- B19 MoRh (100) surface (Pmma), film thickness 13.1 Å: HSE03 calculated energy gap 0.0 eV; vs experiment: bulk MoRh (phase not stated): band gap = 0 eV (a metal, no gap)
- tetragonal Sc2Ti2Sn2O (I4/mmm): HISS calculated energy gap 0.0 eV
- hexagonal Ca3Pt2In3 (10-10) surface (P-62m), film thickness 6.4 Å: HSEsol calculated energy gap 0.0 eV
- W2IrRh, (110) film, roughly 8 angstroms thick: HSE06 hybrid DFT calculated energy gap 0.0 eV
- monoclinic Sc5ZrSb6 (C2/m): N12 calculated energy gap 0.0 eV
- monoclinic SrLaAgSe3 (P2_1/m): HISS+SOC calculated energy gap 2.2 eV
- tetragonal K2MgH4 (I4/mmm): HSE06 hybrid DFT calculated energy gap 4.5 eV
- ZrW2MoS8 (Pmm2): HSE06+D3(BJ) calculated energy gap 0.0 eV
- orthorhombic In2Al3P3S3 (Pmm2): HSE06 hybrid DFT calculated energy gap 2.4 eV
- monoclinic Nb3MoCo4Si4 (Pm): DFT (PBEsol) calculated energy gap 0.0 eV
- SrAg2In5, (010) film, thickness ≈ 12 Å, indices referred to the ordered cell: DFT (PBEsol) calculated energy gap 0.0 eV
- Sc2RuGeSi (C2/m): HSE06 hybrid DFT calculated energy gap 0.0 eV
- rhombohedral Cs2K2CdAsP (R3m): HSE06 hybrid DFT calculated energy gap 1.2 eV
- Y3Sc2AlN6 (C2/m), (010) surface, 4.9 Å film: DFT (PBEsol) calculated energy gap 0.0 eV
- monoclinic ScPdIn2 (110) surface (C2/m), film thickness 11.2 Å: HSE06 hybrid DFT calculated energy gap 0.0 eV
- Ca2PbBr6 (P-31m), (10-10) surface, 6.3 Å film: GW (G0W0 from r²SCAN) calculated energy gap 6.3 eV
- monoclinic ordered In0.5Ga1.5NSb (010) surface (Cm), film thickness 5.7 Å: HSE06 hybrid DFT calculated energy gap 1.3 eV
- monoclinic Mg4SnS3Te2 (Cm): HSE06 hybrid DFT calculated energy gap 1.1 eV
- orthorhombic FeCoSi (Pnma): HSE06 hybrid DFT calculated energy gap 0.0 eV
- orthorhombic BaSiO3 (001) surface, film thickness 6.2 Å: HSE06 hybrid DFT calculated energy gap 5.1 eV
- Nb2W8Mo (C2/m), (100) surface, 15.6 Å film: r²SCAN+SOC calculated energy gap 0.0 eV
- orthorhombic Al4Co4Ni4Cu3Ag (Immm): HSE03 calculated energy gap 0.0 eV
- orthorhombic Sr2Ag2TeSBr2 (Imma): HSE06 hybrid DFT calculated energy gap 1.7 eV
- tetragonal BeZnSnGeP4 (I-4): DFT-LDA calculated energy gap 0.8 eV
- KNaZnSe2, (001) film, about 8 Å thick, orientation given in the ordered crystal's axes, with tellurium in place of the outermost selenium: HISS calculated energy gap 3.1 eV
- tetragonal K2SrCdBi2 (P-4m2): GW (G0W0 from r²SCAN) calculated energy gap 0.7 eV
- triclinic InSe3 (P1): HSE06+D3 calculated energy gap 1.5 eV
- Ni3P (Cmcm), (001) surface, 13.1 Å film: HSE06 hybrid DFT calculated energy gap 0.0 eV; vs experiment: bulk Ni3P (I-4): band gap = 0 eV (a metal, no gap)
- cubic TiRu2Si (Fm-3m): M06-SX calculated energy gap 1.0 eV; vs experiment: band gap = 0.24 eV (polycrystal)
- NaSbS2, (001) film, roughly 11 angstroms thick: BEEF-vdW calculated energy gap 0.6 eV
- tetragonal Co4NiIn5 (110) surface (P4/mmm), film thickness 8.7 Å: DFT (PBEsol) calculated energy gap 0.0 eV
- CaCrO3 (Pnma): PBEsol+DMFT (remark: not the ground state) calculated energy gap 0.0 eV